| Crystal | Space group | Method | Modulus of rigidity (G) [GPa] | Elastic modulus [GPa] | observed |
|---|---|---|---|---|---|
| Sr2Al8C7 | R-3m | r2SCAN meta-GGA | 113 | 267 | - |
| Co2Cu2Te5Se | Pmmn | r2SCAN meta-GGA | 29 | 76 | - |
| LaRuH5 | Immm | r2SCAN meta-GGA | 20.9 | 57.2 | - |
| Cd5SeS4 | I4/m | r2SCAN meta-GGA | 38 | 97 | - |
| VO2F (vanadium dioxide fluoride) | C2/c | r2SCAN+U+rVV10 | 27 | 66 | - |
| CoTa4Se2 | I4/mmm | r2SCAN+rVV10 | 49.4 | 125 | - |
| CaYAlO4 (calcium yttrium aluminate) | Cmcm | r2SCAN meta-GGA | 115 | 285 | - |
| Hf15Ba16TeO48 | R3m | r2SCAN meta-GGA | 101 | 252 | - |
| Ti3Te2O12 | P312 | r2SCAN meta-GGA | 68 | 174 | - |
| La2NiO4 | P42/ncm | r2SCAN meta-GGA | 48 | 128 | - |
| (C16H17ONTe)(C16H17O2N) | P1 | r2SCAN+D4 | 3 | 8 | - |
| W2VO6 | P4_2/mnm | r2SCAN meta-GGA | 128 | 332 | - |
| GaSbTe | Pbam | r2SCAN+D4 | 13 | 31 | - |
| ZnSnP2 (zinc tin diphosphide) | R3m | r2SCAN+rVV10 | 41 | 104 | - |
| Hf4CN3 | Pm-3m | r2SCAN meta-GGA | 188 | 460 | - |
| Mg2CaCl6 | P-31m | r2SCAN meta-GGA | 19 | 50 | - |
| WLa2O6 | Ccce | r2SCAN meta-GGA | 48 | 124 | - |
| HgAl2S4 | P-42c | r2SCAN+rVV10 | 23 | 58 | - |
| Hf4Ge6SbTe | Amm2 | r2SCAN+rVV10 | 72 | 179 | - |
| Sc2Ir3Ga | Cmmm | r2SCAN meta-GGA | 83 | 218 | - |
| CuAlTe2 (copper aluminium ditelluride) | Pna2_1 | r2SCAN+rVV10 | 27 | 69 | - |
| GaHfMgScB5 | P-3m1 | r2SCAN meta-GGA | 108 | 263 | - |
| ZnI2 (zinc(II) iodide) | P1 | r2SCAN+rVV10 | 10 | 24 | - |
| ScZr2N3 | P63mc | r2SCAN meta-GGA | 172 | 418 | - |
| CaBe2Ge2-type Ni2PrAs2 | - | r2SCAN meta-GGA | 59 | 154 | - |
| ScAgSr4Te2O12 | P-1 | r2SCAN meta-GGA | 52 | 138 | - |
| Sc2Be12Mg3N12 | P-31m | r2SCAN meta-GGA | 176 | 410 | - |
| anhydrite (anhydrous calcium sulfate) | Cmcm | r2SCAN+rVV10 | 34 | 89 | shear modulus 29.3 GPa (295 K, Voigt-Reuss-Hill average of measured elastic constants), Young's modulus 79 GPa (anhydrite) |
| WNiBe | Imma | r2SCAN meta-GGA | 153 | 383 | - |
| LiSc5Hf2As8O32 | I-42m | r2SCAN meta-GGA | 75 | 195 | - |
| W2TeSe2S | P3m1 | r2SCAN+rVV10 | 38 | 92 | - |
| Co2MnN3 | R3m | r2SCAN meta-GGA | 91 | 241 | - |